{"compound": "KLi₇Fe₂O₆", "space_group": "C2/m", "method": "r²SCAN", "maximum site-projected spin moment [μ_B]": 3.500}
{"compound": "LiCoMnO4", "space_group": "Imma", "method": "r²SCAN", "maximum site-projected spin moment [μ_B]": 2.940}
{"compound": "Mn21Ge2C6", "space_group": "Fm-3m", "method": "GGA-PBE", "maximum site-projected spin moment [μ_B]": 1.560}
{"compound": "H₄FeNiO₄", "space_group": "P2/m", "method": "HSE06", "maximum site-projected spin moment [μ_B]": 3.524}
{"compound": "chromium(II) fluoride (CrF₂)", "space_group": "P2₁/c", "system": "uniaxially strained by +0.75% along [100]", "method": "r²SCAN", "maximum site-projected spin moment [μ_B]": 3.770, "strain energy [meV per atom]": 0.058, "uniaxial stress σ (positive in tension) [GPa]": 0.393, "measured": "unstrained CrF2 (distorted rutile, P21/c): ordered moment 4 μB (for Cr)"}
{"compound": "Cr₂PCl", "space_group": "R3m", "method": "rev-vdW-DF2", "maximum site-projected spin moment [μ_B]": 4.047}
{"compound": "RbK₂Ni₂O₄", "space_group": "Cmcm", "method": "PBE+U", "maximum site-projected spin moment [μ_B]": 1.020}
{"compound": "Sr2GaMnO5F", "space_group": "Pmmm", "system": "+3% shear strain between [100] and [001]", "method": "GGA-PBEsol", "remark": "not the ground state", "maximum site-projected spin moment [μ_B]": 2.328, "strain energy [meV per atom]": 3.679, "shear stress τ [GPa]": 3.472}
{"compound": "Li₃Mn₄CoO₈", "space_group": "C2/m", "method": "PBE+U", "maximum site-projected spin moment [μ_B]": 4.410}
{"compound": "Ag₃CoO₃", "space_group": "P4₂/mnm", "method": "r²SCAN", "maximum site-projected spin moment [μ_B]": 1.790}
{"compound": "Sc₃Ni₉Ga₄", "space_group": "Pm3̄m", "method": "GGA-PBE", "maximum site-projected spin moment [μ_B]": 0.000}
{"compound": "wolframite-type nickel tungstate", "system": "uniaxially strained by -3.6% along [001]", "method": "r²SCAN", "maximum site-projected spin moment [μ_B]": 1.663, "strain energy [meV per atom]": 11.33, "uniaxial stress σ (positive in tension) [GPa]": -9.125, "measured": "NiWO4 (P2/c): ordered moment 2.25 μB (for Ni, by neutron diffraction, on a single crystal)"}
{"compound": "BaSr₃V₂O₈", "space_group": "Cm", "method": "r²SCAN", "maximum site-projected spin moment [μ_B]": 0.910}
{"compound": "Rb2Fe3HfF12", "space_group": "C2/m", "method": "PBE+U", "maximum site-projected spin moment [μ_B]": 3.780}
{"compound": "strontium manganite (SrMnO₃)", "space_group": "C222₁", "system": "under biaxial strain of +3% in the (001) plane", "method": "GGA-PBE", "remark": "not the ground state", "maximum site-projected spin moment [μ_B]": 2.787, "measured": "SrMnO3 (C2221): ordered moment 2.27 μB (for Mn, at a low temperature, by neutron diffraction, on a powder)"}
{"compound": "Ba₄FeTaO₈", "space_group": "Cmmm", "method": "r²SCAN", "maximum site-projected spin moment [μ_B]": 4.120}
{"compound": "ScFeAl₂O₆", "space_group": "P3̄m1", "method": "GGA-PBE", "remark": "not the ground state", "maximum site-projected spin moment [μ_B]": 3.915}
{"compound": "K3MoF6", "space_group": "Fm-3m", "system": "at 5 GPa", "method": "GGA-PBE", "maximum site-projected spin moment [μ_B]": 2.440}
{"compound": "HfZrV₂O₈", "space_group": "C222", "method": "GGA-PBE", "maximum site-projected spin moment [μ_B]": 1.028}
{"compound": "La₄PdNiO₈", "space_group": "C2/m", "system": "3 GPa", "method": "HSE06", "remark": "not the ground state", "maximum site-projected spin moment [μ_B]": 1.654}
{"compound": "TiVI₆", "space_group": "P3̄1m", "system": "uniaxially strained by +1% along [0001]", "method": "r²SCAN+rVV10", "maximum site-projected spin moment [μ_B]": 2.353}
{"compound": "Li2FeP2S6", "space_group": "P312", "method": "r²SCAN+rVV10", "maximum site-projected spin moment [μ_B]": 3.467}
{"compound": "GeCrTe₃", "system": "2D slab", "method": "HSE06", "maximum site-projected spin moment [μ_B]": 3.376}
{"compound": "LiFeNbO₄", "space_group": "Imma", "system": "uniaxially strained by +1.2% along [100]", "method": "LDA", "maximum site-projected spin moment [μ_B]": 3.345, "strain energy [meV per atom]": 0.442, "uniaxial stress σ (positive in tension) [GPa]": 1.195}